* CrB-type CaSi, (001)-oriented surface, t_film = 5.8 Å: DFT-PBEsol calculated band-gap energy 0.00 eV
* tetragonal NbP [I4_1md], (110)-oriented surface, t_film = 7.1 Å: PW91 vacuum work function 3.99 eV
* rhombohedral Zr2IrAuSn2 [R3m]: HSE06@PBE calculated direct band gap 1.943 eV
* Au3CuSn4 [C2/m]: PET-OMAD-S (machine-learned potential) K_0 85 GPa
* tetragonal Si3Ge [P-4m2]: optB88-vdW highest Γ-point phonon frequency of the simulation cell 477.7 cm^-1, ΔH_mix from the Fd-3m end members Ge and Si 26.01 meV/atom
* orthorhombic Al3As2P [Cmc2_1]: GFN1-xTB (tight binding) Voigt–Reuss–Hill shear modulus 31.70 GPa, VRH Young's modulus 82.33 GPa, highest Γ-point phonon frequency of the simulation cell 404.7 cm^-1, mixing enthalpy with respect to P63mc AlP and P63mc AlAs -25.42 meV/atom
* Be3CdS3Se [R3m], (11-20) surface, 3.6 Å film: DFT-r2SCAN CBM depth below vacuum 3.07 eV
* SnS2 [Fd-3m], neutral S vacancy, 24-atom cell, S-rich: DFT-PBE E_form 1.32 eV
* hexagonal LuRu3B2 [P6/mmm]: DFT-PBE atomic volume 13.1 A^3/atom [expt.: volume = 12.88 Å³/atom (diffraction)]
* WMoO6 [Pmn21], sheet, 2 layers: r2SCAN+rVV10 hole effective mass (harmonic mean over directions) 1.162 mₑ
* orthorhombic Ni2GeSi [Pmc2_1], (010)-oriented surface, t_film = 17.0 Å: DFT-PBEsol average nearest-neighbor distance 2.283 Å, z_max − z_min of the slab's atomic positions 15.54 Å, shortest interatomic distance d_min 2.210 Å
* Al5GaP6 [P31m]: PET-OMat-S (machine-learned potential) enthalpy of formation -0.59 eV/atom
* monoclinic Hf2Zr2S5Se3 [Cm]: PBE+D3(BJ) mean interlayer distance 5.899 Å
* tetragonal CoCl2 [I-42d], Co-site In (InCo), 1 out of 10: DFT-PBE total spin moment m_s of the cell 2.007 Bohr magnetons, max. atomic spin moment m_s 2.324 Bohr magnetons
* hexagonal SnSSe [P6_3mc], two-dimensional structure, 4L: PBE+D3(BJ) (remark: doubtful) CBM depth below vacuum 5.91 eV
* orthorhombic Ag3Au3In2 [Pmm2]: DFT-PBEsol (remark: doubtful) unit-cell parameter b 9.251 Å, cell parameter along the c axis 5.188 Å
* monoclinic CrPt3Se8 [P2/m]: DFT-HSE06 total magnetic moment per atom 0.21 Bohr magnetons per atom
* rhombohedral ScAl3Ga4S12 [R3]: PET-OMat-S (machine-learned potential) Debye temperature derived from elastic moduli 382.8 K
* 3R-MoS2, two-dimensional structure, 3L: HSE06@PBE calculated direct band gap 2.287 eV
* Al5GeH18 [Cm], middle pair: r2SCAN0 calculated widest DOS gap near the Fermi level E_F 2.706 eV, calculated energy of the lowest unoccupied state relative to the highest occupied state 2.706 eV
* InGaB2Sb4 [Cm]: DFT-PBE average distance from B to its 4 nearest neighbors 2.388 Å
* cubic MnGa4 [Im-3m], neutral native Mn interstitial (Mn_i), 30-atom supercell, Mn-rich conditions: DFT-PBE E_form 1.02 eV
* cubic CsKSnCl6 [F-43m], (110)-oriented surface, t_film = 3.7 Å: DFT-PBE calculated direct band gap 2.909 eV
* orthorhombic LaNiGa2 [Cmmm], (100)-oriented surface, t_film = 4.3 Å: DFT-r2SCAN (remark: doubtful: it includes the strain energy of another functional's geometry) surface formation energy 1.25 J/m2
* tetragonal BaPtSi3 [I4mm]: DFT-r2SCAN density of electronic states g(E) within roughly 0.4 eV on either side of the Fermi level 0.309 states/eV per atom
* monoclinic CoFe [P2_1/m], (010)-oriented surface, t_film = 9.9 Å: DFT-PBEsol average nearest-neighbor distance 2.379 Å, z_max − z_min of the slab's atomic positions 7.933 Å, shortest interatomic distance d_min 2.352 Å
* alpha-cristobalite SiO2 [P4_12_12], (100)-oriented surface, t_film = 5.0 Å: DFT-PBEsol CBM depth below vacuum 2.87 eV [expt.: SiO2 (amorphous): electron affinity = 0.9 eV (298 K)]
* LaYTa2O8 [C2], neutral Cu interstitial, 24-atom cell, from the pure elements: DFT-r2SCAN E_form 4.38 eV
* D022 TaPd3, (100)-oriented surface, t_film = 5.9 Å: DFT-PBE surface formation energy 2.13 J/m2
* InYAl2N4 [P3m1]: DFT-PBE lattice parameter along the a axis 3.396 Å, cell parameter along the c axis 11.07 Å
* orthorhombic PdSi, (001)-oriented surface, t_film = 12.2 Å: r2SCAN+rVV10+SOC density of electronic states g(E) within roughly 0.2 eV on either side of the Fermi level 0.378 states/eV per atom
* trigonal LiCaAlF6 [P312], (11-20)-oriented surface, t_film = 10.0 Å: PBE+D3 ionization potential (IP) 8.62 eV